DFT results

| Compound | Space group | Case | Functional | Remark | Result | experiment |
|---|---|---|---|---|---|---|
| Mn<sub>2</sub>CoNiSb<sub>2</sub> | No. 160 | pressurized to 6 GPa | DFT-PBEsol | - | ΔV/V<sub>0</sub> -3.940 % | - |
| ZnSnN2 | P3m1 | - | PET-OMat-S (machine-learned potential) | - | V/N 14.0 Å3/atom | - |
| Sn<sub>2</sub>CGe | No. 156 | - | DFT-PBEsol | - | lowest zone-centre optic mode frequency (negative when imaginary) 42.68 cm⁻¹ | - |
| VWCr2N2 | P4mm | on the lattice of NbWCr2N2 | DFT (LDA) | doubtful | mean density of states in a window of roughly ±0.2 eV centred on E<sub>F</sub> 0.524 states/eV per atom | - |
| wurtzite BAs | P63mc | - | DFT-PBEsol | without LO-TO splitting | highest phonon wavenumber at q = 0 (without LO–TO splitting) 702 cm⁻¹ | BAs (zinc blende, F-43m): highest zone-centre phonon = 697.7 cm⁻¹ (single crystal, Raman spectroscopy) |
| SiC | No. 194 | - | DFT-PBEsol | doubtful: it includes the strain energy of another functional's geometry | formation energy 0.44 eV/atom | SiC (phase not stated): formation enthalpy = -65.3 kJ/mol (298 K) |
| BeAu<sub>2</sub>SiC<sub>2</sub> | No. 187 | - | rev-vdW-DF2 | - | mean density of states in a window of roughly ±0.2 eV centred on E<sub>F</sub> 0.368 states/eV per atom | - |
| ZrSnO<sub>4</sub> | No. 119 | - | DFT-PBEsol | doubtful | V/N 14.1 Å3/atom | - |
| MnCoB<sub>2</sub> | No. 31 | - | MS2 | - | total magnetic moment per atom 0.50 μ_B/atom | Co0.5Mn0.5B (alloy, Pnma): saturation moment per atom = 0.4245 μB (VSM) |
| Co<sub>4</sub>GeSn | No. 187 | - | DFT-PBE | - | formation energy 0.10 eV/atom | - |
| Sr<sub>2</sub>AlTaO<sub>6</sub> | No. 123 | pressurized to 6 GPa | DFT-r2SCAN | - | unit cell dimension a 3.897 Å; c 7.716 Å; density 6.790 g/cc; nearest-neighbor distance averaged over all atoms 2.061 Å; minimum first-shell distance around Ta 1.948 Å; maximum first-shell Ta–neighbour separation r<sub>max</sub> 1.948 Å | - |
| SrTiO3 | P4mm | - | DFT-PBEsol | - | relative total energy (Pm-3m phase taken as zero) -0.16 meV per atom | - |